Simulation summary

Crystal, Space group, Case, experiment, Functional, Remark, Ionization energy [eV]
LaOS(110) surface, Cmce, film thickness 10.7 Å, -, r2SCAN, -, 3.81
clinopyroxene GeMgO₃(001) surface, C2/c, film thickness 10.3 Å, -, HSE06@PBE, -, 7.99
β-GaS, P6₃/mmc, "2D form, 4 ML", GaS (P63/mmc): ionisation energy = 6.5 eV (ultraviolet photoemission in ultrahigh vacuum), HSE06, -, 6.25
S₂Zr, -, "S_{Zr}⁰ center in a sheet, 36-atom supercell", -, PBEsol, doubtful, 6.38